* C1 Ga2 Ge1 Nb4 [P-3m1, No. 164]: r2SCAN ρ 7.829 g/cm³, mean nearest-neighbor separation 2.559 angstrom, lattice parameter a 3.050 angstrom, c-axis length 15.68 angstrom, average distance from the Nb site to its first coordination shell 2.773 angstrom
* Co1 Hf1 Ni1 Si3 [R3m, No. 160], +0.5% equibiaxial strain in (0001): LDA D(E) averaged from about 0.2 eV below to about 0.2 eV above EF 0.360 states/eV per atom
* C2 Cu1 U1 [P4/nmm, No. 129]: PBEsol formation energy per atom 0.01 eV atom⁻¹
* beta-indium monoselenide: TM theoretical minimum direct energy gap 0.752 eV [measured: band gap = 1.27 eV (300 K, optical absorption)]